Calculated properties

With PBE, we obtain for B1 PbS (+4.5% uniaxial deformation along [110], cell otherwise fixed) (remark: without LO-TO splitting) a highest optical phonon frequency at Γ of 27 cm-1. In the lab, unstrained PbS (Fm-3m) shows a highest zone-centre phonon of 65 cm⁻¹ (at 300 K).

With SevenNet-0 (machine-learned potential), we obtain for BaSrBi (I4/mmm, no. 139) a V/N of 43.2 Å³/atom.

With PET-OMat-S (machine-learned potential), we obtain for InGa3AlAs5 (R3m) a compression modulus of 58 GPa.

Calculations on HfGeSi2O8 (I-4m2, no. 119) with PW91 (remark: doubtful: it includes the strain energy of another functional's geometry) yield a formation energy per atom of -2.44 eV atom⁻¹.

With PBE, we obtain for Dy2O2Te (I4/mmm, no. 139) (+1.5% (001) biaxial strain) a V/N of 20.2 Å³/atom. In experiments on unstrained Dy2O2Te (I4/mmm), the volume is 19.09 Å³/atom (diffraction).

Calculations on InCuO (P4322, no. 95) with r2SCAN yield a V/N of 18.1 Å³/atom.

Calculations on Y2In2AlN5 (Imm2, no. 44) with PBE yield a longest center-to-vertex distance in the In coordination polyhedron of 2.450 Å.

Calculations on TiNbSi4 (F222, no. 22) with PET-MAD-S 1.6 (machine-learned potential) yield a lowest zone-center optical phonon frequency (negative if imaginary) of 199.4 cm-1.

With PBEsol, we obtain for SrCaRu2O6 (I-42m) (-2.4% biaxial strain in the (001) plane) a calculated energy gap of 0.00 eV.

Calculations on a free-standing 2D crystal of NbS2 with PET-MAD-S 1.6 (machine-learned potential) (remark: without LO-TO splitting) yield a highest optical phonon frequency at Γ of 361 cm-1.

With PET-MAD-S 1.6 (machine-learned potential), we obtain for Hf3N4 (I-43d) a V/N of 15.5 Å³/atom.

Calculations on LaRe2SiC (Cmcm, no. 63) with PBE yield a density of electronic states g(E) within roughly 0.2 eV on either side of the Fermi level of 0.476 states/eV per atom.

Calculations on SrFe2TiO6 (P4/mmm, no. 123) with LAK yield a density of electronic states g(E) within roughly 0.2 eV on either side of the Fermi level of 0.300 states/eV per atom, a spin polarization around the Fermi energy of 19.73 % and a maximum spin magnetic moment on a single atom of 3.714 Bohr magnetons.

With MEAM (force field), we obtain for PtCu (P-6m2, no. 187) a total energy with respect to the Cmmm structure of -115.0 meV atom⁻¹.

With LDA, we obtain for antifluorite Li2S (Fm-3m, no. 225) (+3.6% (110) biaxial strain) an ε_s of 7.9.

Calculations on Nb3Ag (Pm-3m, no. 221) with r2SCAN yield a lowest zone-center optical phonon frequency (negative if imaginary) of 138.4 cm-1.

With PBEsol, we obtain for β-Y2Si2O7 (C2/m, no. 12) a lattice parameter a of 6.854 Å, a unit cell dimension b of 8.966 Å, a c-axis lattice parameter of 4.740 Å, a volumetric mass density of 4.030 g/cm³, an avg. NN distance r_NN of 1.746 Å and a lattice angle β of the conventional cell of 101.8 °. In experiments on it, a = 6.875, b = 8.97, c = 4.721 Å (powder diffraction, on the paper's own axes) and the density is 4.05 g/cm³ (keiviite, monoclinic, thortveitite group).

Calculations on a free-standing 2D crystal of MnBr2 with PBE (remark: without LO-TO splitting) yield a highest optical phonon frequency at Γ of 220 cm-1.

With PBEsol, we obtain for a free-standing 2D crystal of SnSe2 a conduction band minimum below the vacuum level of 5.23 eV.

With GW (G0W0 from PBEsol), we obtain for Li2SnN2 (P-3m1, no. 164) (under +2.25% shear between [0001] and [1-100]) a calculated minimum direct band gap of 3.193 eV.

With PBE+D3(BJ), we obtain for rhombohedral Bi2Se3 (R-3m, no. 166) a calculated energy gap of 0.16 eV. In the lab, it shows a band gap of 0.3 eV (rhombohedral, single crystal).

Calculations on Pt3Al (Pm-3m, no. 221) with PET-OMat-S (machine-learned potential) yield a lowest zone-center optical phonon frequency (negative if imaginary) of 96.16 cm-1.

Calculations on Y2Sc2AlInAs6 (P2/m, no. 10) with PBEsol yield a V/N of 21.5 Å³/atom.

Calculations on Hg4Te3Se (P-43m) with PET-OMat-S+D3(BJ) (machine-learned potential) yield a shear modulus (VRH average) of 12.51 GPa, an E_VRH of 33.94 GPa, a C11 of 48.84 GPa, a C12 of 34.94 GPa, a C44 of 18.52 GPa and a ν (Hill average) of 0.357.